Simulation summary

ordered Sn0.5Ge0.5 (space group F-43m, cubic) was studied in MACE-MPA-0 (machine-learned potential), where its bulk elastic modulus equals 52 GPa.
Within MACE-MPA-0 (machine-learned potential), TiFe2C (space group Fm-3m, cubic) is found to have a bulk elastic modulus of 429 GPa.
ordered Hg0.5Cd0.5S0.75Se0.25 (space group P3m1, trigonal) was studied in PBE, where its bulk elastic modulus equals 49 GPa.
ZrPtGe (space group F-43m, cubic) was studied in PET-OMat-S+D3(BJ) (machine-learned potential), where its bulk elastic modulus equals 166 GPa.
Within PET-OMAD-S+D3(BJ) (machine-learned potential), ordered MgSe0.25Te0.75 (space group Pmm2, orthorhombic) is found to have a bulk elastic modulus of 40 GPa.
Within PET-OMat-S (machine-learned potential), ScSi3 (space group Pm-3m, cubic) (at the lattice parameters of ScGa3) is found to have a bulk elastic modulus of 73 GPa.
zinc-blende Si0.5Ge0.5 was studied in r2SCAN, where its bulk elastic modulus equals 86 GPa.
pyrite iron disulphide was studied in r2SCAN, where its bulk elastic modulus equals 156 GPa. In the lab, it shows a bulk modulus of 139.5 GPa (pyrite, 298 K).
Within MACE-MPA-0 (machine-learned potential), HfZrSiGe (space group Pm) is found to have a bulk elastic modulus of 141 GPa.
Within PBE, Mg4TiN4 (space group P-43m, cubic) is found to have a bulk elastic modulus of 127 GPa.
BaSrBi2Sb2 (space group Cm) was studied in PET-OMAD-S (machine-learned potential), where its bulk elastic modulus equals 30 GPa.
ordered Ga0.5Al0.5N (space group P3m1, trigonal) was studied in PET-MAD-S 1.6 (machine-learned potential), where its bulk elastic modulus equals 195 GPa.
Within PBE, TiSiC2 (space group P-4m2, tetragonal) is found to have a bulk elastic modulus of 184 GPa.
rock-salt strontium monosulfide was studied in PET-MAD-S 1.6+D3(BJ) (machine-learned potential), where its bulk elastic modulus equals 55 GPa. In the lab, it shows a bulk modulus of 58 GPa (powder).
RuPtNi2Si4 (space group Pm, monoclinic) was studied in SevenNet-l3i5 (machine-learned potential), where its bulk elastic modulus equals 180 GPa.
Within MACE-MPA-0 (machine-learned potential), HfTaNb5N7 (space group Cm, monoclinic) is found to have a bulk elastic modulus of 298 GPa.
Li2ScBiS4 (space group C2/m, monoclinic) was studied in PET-MAD-S 1.6+D3(BJ) (machine-learned potential), where its bulk elastic modulus equals 51 GPa.
PdAl (space group R-3m, rhombohedral) (at the lattice parameters of AuAl) was studied in r2SCAN, where its bulk elastic modulus equals 73 GPa.
Within MACE-MPA-0 (machine-learned potential), AlW7 (space group Cmmm, orthorhombic) is found to have a bulk elastic modulus of 316 GPa.
Fe6Co5Ni (space group Cmmm, orthorhombic) was studied in PET-OMat-S (machine-learned potential), where its bulk elastic modulus equals 171 GPa.
Within MACE-MPA-0 (machine-learned potential), Pt2Co2GeSi3 (space group Pm) is found to have a bulk elastic modulus of 184 GPa.
In2TeS (space group Cm) was studied in PET-MAD-S 1.6 (machine-learned potential), where its bulk elastic modulus equals 25 GPa.
Within EAM (force field), Mo6AgPt (space group Pm-3, cubic) is found to have a bulk elastic modulus of 237 GPa.
B2 MgAg was studied in r2SCAN, where its bulk elastic modulus equals 71 GPa. Experimentally, it has a bulk modulus of 66.2 GPa (beta', single crystal, 250 K, from single-crystal elastic constants).